Simulation summary

* rhombohedral ordered In0.5GaAl0.5O3 (R3): HSE06@PBE calculated smallest direct gap 4.100 eV
* rhombohedral ordered Mg0.5Zn0.5O (R3m), -0.8% (0001) biaxial strain: GGA-PBE calculated smallest direct gap 1.736 eV; vs expt.: Mg0.5Zn0.5O (alloy, P63mc): band gap 4.5 eV (film)
* rhombohedral ordered Ge0.8Si0.2 (R-3m): HSE calculated smallest direct gap 1.072 eV; vs expt.: Ge0.8Si0.2 (hexagonal (lonsdaleite, 2H) random alloy, P63/mmc): band gap 0.57 eV (nanostructure, 4 K, photoluminescence)
* tetragonal niobium mononitride (I41md): GGA-PBEsol calculated smallest direct gap 0.662 eV
* In5GaSe6, sheet: GGA-PBE calculated smallest direct gap 1.548 eV
* monoclinic HfLi5P3 (C2/c), (001) biaxial strain, ε_∥ = -2.4%, ε_⊥ = 0: PBE0@PBE calculated smallest direct gap 2.580 eV
* β-quartz silicon dioxide: GGA-PBEsol calculated smallest direct gap 5.654 eV; vs expt.: SiO2 (P42/mnm): optical gap 8.75 eV (single crystal, 290 K, optical absorption threshold)
* monoclinic C2N4OY2 (C2/c), +1% (001) biaxial strain: mBJ calculated smallest direct gap 4.544 eV
* rhombohedral HgPbSTe (R3m): HSE03 calculated smallest direct gap 0.559 eV
* monoclinic ordered Hf0.5Zr0.5Se2 (P21/m): GGA-PBEsol calculated smallest direct gap 0.797 eV
* rhombohedral Mo2O11V2 (R-3m), under uniaxial strain of -0.5% in the [0001] direction: PBE0 calculated smallest direct gap 2.444 eV
* trigonal ordered Ge0.75Si0.25 (P3m1): r²SCAN+D3(BJ) calculated smallest direct gap 0.624 eV